## Sn8Se5S3 (Cm)
rev-vdW-DF2 results
formation energy: -0.52 eV per atom

## α′-digallium trisulfide(010) surface (Cc), 13.1 Å film
PBE results
electron affinity: 4.44 eV

## TiMoN2 (P-6m2)
PBEsol results
bulk modulus: 331 GPa

## WCrSi4 (C2/m)
SevenNet-l3i5 (machine-learned potential) results
shear modulus (Hill average): 82.51 GPa
Young's modulus (Hill average): 218.8 GPa
Poisson's ratio (Hill average): 0.326
longitudinal speed of sound in a polycrystal: 6.563 km/s
transverse speed of sound in a polycrystal: 3.338 km/s
elastic Debye temperature: 473.5 K

## MoW2O9 (Cmmm)
r2SCAN results
remark: doubtful: the cell and its end members may not have kept one structure
energy of mixing from WO3 and MoO3 in the P6/mmm structure: 0.951 meV/atom

## ZrPtGe2 (Pmma)
PBE results
density of states within about 0.4 eV of the Fermi level: 0.496 states/eV per atom

## rutile-type ZrO2 (P42/mnm), neutral O vacancy, 24-atom cell
PBE results
mean outward shift of the defect site's first shell of neighbours: 0.003 Å
largest shift of a host atom: 0.066 Å

## NbMo2S3Se3 (P3m1), neutral S-on-Mo antisite (site 1 of 2), 36-atom cell, from the pure elements
PBE+D3(BJ) results
formation energy: 5.39 eV

## NbSiC2 (R3m)
PET-OMAD-S (machine-learned potential) results
shear modulus (Hill average): 76.52 GPa
Young's modulus (Hill average): 203.2 GPa
elastic constant C11: 331.8 GPa
elastic constant C12: 103.6 GPa
elastic constant C13: 132.9 GPa
elastic constant C33: 373.5 GPa

## PbCdSeTe (R3m), P substituting for Te, under +3% of biaxial strain in the (0001) plane (on the ordered crystal's own axes), 1 in 7
PBEsol results
substitution energy: 1.28 eV

## β-GaSe (P63/mmc), sheet, 2 layers
r²SCAN+D3(BJ) results
ionization energy: 5.73 eV
experiment: GaSe (P-6m2): ionisation energy 5.4 eV (ultraviolet photoemission in ultrahigh vacuum)

## GeSiCSn (P3m1), (11-20) surface, 5.6 Å film
AM05 results
work function: 4.80 eV

## fcc palladium(001) surface, 21.3 Å film
rVV10 results
density of states within about 0.2 eV of the Fermi level: 2.146 states/eV per atom

## AgAl3 (P2/c)
PBE results
density of states within about 0.2 eV of the Fermi level: 0.361 states/eV per atom

## HfTiPtSe6 (P3m1)
PBE+D3(BJ) results
density of states within about 0.4 eV of the Fermi level: 0.264 states/eV per atom

## Ga2PAs (P3m1), (11-20) surface, 7.8 Å film
PBE+D3(BJ) results
electron affinity: 3.66 eV

## disodium molybdate (Na2MoO4) (Fd-3m)
PET-OMat-S (machine-learned potential) results
volume: 13.9 Å³ per atom
experiment: volume 13.50 Å³/atom (298 K, diffraction)

## In5AlN6 (Cm), Hg substituting for In (site 4 of 5), 1 in 15
revTPSS results
remark: doubtful: it includes the strain energy of another functional's geometry
substitution energy: 3.26 eV

## tungsten(IV) telluride (WTe2), nanosheet
PBE results
ionization energy: 4.69 eV

## carbon (C) (I4_1/amd), B at a substitutional site, under -1% of biaxial strain in the (001) plane, 1 in 32
PBEsol results
substitution energy: 1.22 eV

## RbLi2Au3 (P-3m1)
PBE results
density: 8.038 g/cm³
mean distance to the nearest neighbour: 2.799 Å
lattice constant a: 4.522 Å
lattice constant c: 8.054 Å
mean distance from Rb to its 8 nearest neighbours: 3.696 Å
mean distance from Li to its 8 nearest neighbours: 2.795 Å

## Ba4Sn2TiRuO12 (I4/mmm)
PBE results
magnetic moment: 0.11 μB per atom

## SnSSe (Cm), Sb substituting for Se (site 4 of 4), 1 in 8
PBE+D3(BJ) results
remark: doubtful
mean distance from the doped site to its 3 nearest neighbours: 2.960 Å

## nickelous oxide (NiO) (Fm-3m)
r²SCAN+rVV10 results
remark: not the ground state; doubtful
spin polarisation near the Fermi level: 8.57 %
largest spin moment on one atom: 1.687 μB
experiment: ordered moment 2 μB (for Ni, bulk)